VMg5O6 [C2/m] by HSE -> calculated least direct gap 3.33 eV, density 3.94 g/cm³, energy above competing phases 7 meV/atom
LaZrTa3O11 [P6322] by HSE -> calculated least direct gap 5.37 eV, calculated band gap with spin-orbit coupling 5.18 eV
V4CaO6 [P21/m] by r2SCAN+U -> calculated least direct gap 0.26 eV
NbAg3Te4 [P-43m] by HSE -> calculated least direct gap 2.02 eV, calculated band gap with spin-orbit coupling 1.52 eV
Zn3P2S8 [P-4n2] by HSE -> calculated least direct gap 3.56 eV, density 3.00 g/cm³, energy above competing phases 5 meV/atom; vs experiment: band gap = 3.12 eV (optical)
ScSbTe [Pnma] by r2SCAN+rVV10 -> calculated least direct gap 0.51 eV
In2AgTe3I [P1] by HSE -> calculated least direct gap 1.64 eV, calculated band gap with spin-orbit coupling 1.41 eV
SiAsTe3 [R-3] by HSE -> calculated least direct gap 1.15 eV
Ga2Zn3Te6 [C2] by HSE -> calculated least direct gap 1.55 eV, calculated band gap with spin-orbit coupling 1.26 eV; vs experiment: Ga2Zn3Te6 (alloy, F-43m): band gap = 1.53 eV (300 K, handbook value)
SrLi2Cl4 [I-42d] by HSE -> calculated least direct gap 6.86 eV, calculated band gap with spin-orbit coupling 6.84 eV
NaScS2 [R-3m] by HSE -> calculated least direct gap 3.68 eV
antiperovskite Sr3SbN by HSE -> calculated least direct gap 0.95 eV; vs experiment: optical gap = 1.15 eV (at an unstated temperature, by diffuse reflectance, on a powder)
YN [P63/mmc] by HSE -> calculated least direct gap 1.96 eV; vs experiment: YN (Fm-3m): smallest direct gap = 1.45 eV (powder, optical absorption edge)
MgSr2TeO6 [C2/m] by HSE -> calculated least direct gap 4.58 eV, calculated band gap with spin-orbit coupling 4.59 eV
Al2CS [R-3m] by HSE -> calculated least direct gap 3.97 eV
GaAl4Sb5 [Imm2] by HSE -> calculated least direct gap 1.85 eV, calculated band gap with spin-orbit coupling 1.38 eV; vs experiment: Al0.8Ga0.2Sb (alloy, F-43m): band gap = 1.49 eV (300 K, cast ingot, p-type 8.6e17 to 2.8e18 cm-3, optical)
half-Heusler RuVSb [F-43m] by HSE -> calculated least direct gap 1.74 eV
Sr2InOsO6 [P21/c] by HSE -> calculated least direct gap 2.55 eV, density 7.33 g/cm³
SrBr2·H2O [Pnma] by HSE -> calculated least direct gap 5.62 eV
Bi2O6S [C2/c] by HSE -> calculated least direct gap 4.35 eV
Na2AgAs [Cmcm] by HSE -> calculated least direct gap 1.24 eV
GaPSe2S2 [P222] by HSE -> calculated least direct gap 3.10 eV, density 2.60 g/cm³, energy above competing phases 17 meV/atom
LiTcO4·3H2O [P63mc] by HSE -> calculated least direct gap 5.08 eV, calculated band gap with spin-orbit coupling 5.04 eV
NiGeO3 [R-3] by HSE -> calculated least direct gap 4.80 eV
Ag2CaSe2 [P-3m1] by HSE -> calculated least direct gap 1.49 eV, calculated band gap with spin-orbit coupling 1.38 eV
In4Te3 [Pnnm] by HSE -> calculated least direct gap 0.48 eV; vs experiment: band gap = 0.48 eV (In4Se3 type, orthorhombic, direct)
Cd2Li2O3 [C2/m] by HSE -> calculated least direct gap 1.82 eV
BiGeSe [C2/m] by HSE -> calculated least direct gap 0.50 eV, calculated band gap with spin-orbit coupling 0.24 eV
Th3AsN3 [R3m] by HSE -> calculated least direct gap 1.62 eV
MnAg2SiSe4 [Pc] by HSE -> calculated least direct gap 2.30 eV, density 5.05 g/cm³, energy above competing phases -9 meV/atom
TeSe [P3121] by HSE -> calculated least direct gap 1.09 eV; vs experiment: Se0.5Te0.5 (alloy, P3121): optical gap = 0.75 eV (approximate, nominal composition, optical absorption)
CdAg2SiTe4 [I-42m] by HSE -> calculated least direct gap 1.07 eV